Crystal, Symmetry, Case, experiment, Method, Calculated electronic band gap [eV]
GeSiC2, "P-4m2, No. 115", +3% biaxial strain in the (001) plane, -, DFT-PBEsol, 1.64
barium magnesium tungstate, "Fm-3m, No. 225", on the lattice of Ba2CdWO6, -, DFT-r2SCAN, 3.23
SrZn2O3, "Cmmm, No. 65", -, -, DFT-PBEsol, 0.39
CsKBrI, R3m, "+2% uniaxial strain along [0001], other dimensions held", -, PBEsol+SOC, 3.29
Sc2SSe2, "Immm, No. 71", at 3 GPa, -, DFT-PBEsol, 0.00
AlB2N2P, I-4m2, -, -, DFT-HSE06, 2.10
hafnium germanate, "Pmn21, No. 31", -, -, rMS-RPBEl, 2.47
AlB2-type calcium disilicide, -, at 5 GPa, "CaSi2 (3-layer polytype, R-3m) at ambient pressure: band gap = 0 eV (metallic, no gap)", BLYP, 0.00